First-principles data

Formula	Space group	System	Method	Remark	Result	observed
ordered GaP0.4Sb0.6	I-4m2	cell parameters taken from Al5P2Sb3	r2SCAN meta-GGA	-	wavenumber of the lowest-lying optical phonon at the Brillouin zone centre (negative if imaginary) 51.54 1/cm	-
L10 IrMn	P4/mmm	-	HSE06 hybrid DFT	-	mean atomic volume 14.5 Å3/atom	volume 13.53 Å³/atom (diffraction)
orthorhombic tungsten phosphide	-	under biaxial strain of +1.5% in the (001) plane	HSE06 hybrid DFT	-	near-Fermi-level density of states (DOS, window half-width ≈ 0.2 eV) 0.275 states/eV per atom; energy difference ΔE with respect to the unstrained lattice 6.766 meV/atom; half-trace of the in-plane stress tensor (compression negative) 5.069 GPa	-
YZrAs	P4/nmm	-	PET-MAD-S 1.6 (machine-learned potential)	-	mean atomic volume 22.4 Å3/atom	-
ordered Sc0.5Al0.5N	P2/m	-	DFT-LDA	-	mean atomic volume 9.5 Å3/atom	-
Ba2CdWO6	I4/m	at 6 GPa	DFT (PBEsol)	-	wavenumber of the lowest-lying optical phonon at the Brillouin zone centre (negative if imaginary) 58.89 1/cm; direction-averaged optical dielectric constant 4.947; static refractive index n(0) averaged over directions 2.224; optical birefringence (extraordinary minus ordinary) 0.013	-
YAgSeTe	R-3m	-	PET-OMat-S (machine-learned potential)	-	arithmetic mean of the Voigt and Reuss shear moduli 14.27 GPa; isotropic Young's modulus in the Voigt–Reuss–Hill (VRH) scheme 39.13 GPa; elastic constant C11 66.67 GPa; elastic constant C12 46.88 GPa; elastic constant C13 38.48 GPa; elastic constant C33 75.89 GPa	-
NbRuNiCu	P-1	-	r2SCAN+rVV10	-	near-Fermi-level density of states (DOS, window half-width ≈ 0.4 eV) 0.384 states/eV per atom	-
MgLaNi2Ge2	P-3m1	-	DFT (PBEsol)	-	formation energy -0.62 eV per atom	-
Al2GaB6	R-3m	-	HSE06 hybrid DFT	without LO-TO splitting	highest phonon wavenumber at q = 0 (without LO–TO splitting) 976 1/cm	-
NaSnAlF6	P1	-	HSE06 hybrid DFT	doubtful	electron effective mass 1.08 mₑ	-
Cu2HgSiSTe2Se	Cm	-	DFT (PBEsol)	without LO-TO splitting	highest phonon wavenumber at q = 0 (without LO–TO splitting) 440 1/cm	-